DFT results

Cl4HgPbTl2 (space group C2/m), -1% equibiaxial strain in (100) by r2SCAN0 → calculated smallest direct gap 4.083 eV
CaGe2Se4Sr (space group P2/m), biaxially strained by +2.4% in the (001) plane, cell otherwise fixed by DD-r2SCANH → calculated smallest direct gap 2.080 eV
Cu2SiS3 (space group Cmc21) by DFT-HSE06 → calculated smallest direct gap 2.738 eV [measured: Cu2SiS3 (Cc): band gap 2.56 eV (powder)]
AlGaIn2Se4 (space group P1) by optB88-vdW → calculated smallest direct gap 0.906 eV
Ag3PS4 (space group Pmn21), -1% equibiaxial strain in (100) by DFT-HSE06 → calculated smallest direct gap 2.375 eV [measured: unstrained Ag3PS4 (Pmn21): band gap 2.43 eV (powder, diffuse reflectance)]
AlSiTe3 (space group C2/m), +1.5% equibiaxial strain in (001) by DFT-HSE06 → calculated smallest direct gap 1.802 eV
O8TiZn6 (space group Fm-3m) by B1WC → calculated smallest direct gap 2.951 eV
chalcopyrite N2SiZn, P = 3 GPa by DD-RSH-CAM → calculated smallest direct gap 5.561 eV
ScGaN2 (space group Cm) by DFT-HSE06 → calculated smallest direct gap 3.009 eV
AgCu2PS4 (space group Pmn21), +1.6% biaxial strain in the (001) plane by vdW-DF-cx → calculated smallest direct gap 1.226 eV
AuCa2IO2 (space group R-3m) by HSEsol → calculated smallest direct gap 3.845 eV
AgCuIn2Te4 (space group I-4), P = 4 GPa by r2SCAN+SOC → calculated smallest direct gap 0.455 eV
Tl2SiF6 (space group Fm-3m), on the lattice of Cs2SiF6 by DFT-HSE06 → calculated smallest direct gap 6.459 eV
RbYS2 (space group P63/mmc), +0.75% biaxial strain in the (10-10) plane by r2SCAN50+SOC → calculated smallest direct gap 6.630 eV, energy relative to the unstrained cell 0.937 meV/atom, mean in-plane stress, positive in tension 0.732 GPa
HfMgN2 (space group I41/amd) by DFT-HSE06 → calculated smallest direct gap 1.779 eV
delafossite AgAlO2 (space group R-3m), +2.4% biaxial strain in the (10-10) plane by DFT-PBEsol → calculated smallest direct gap 2.582 eV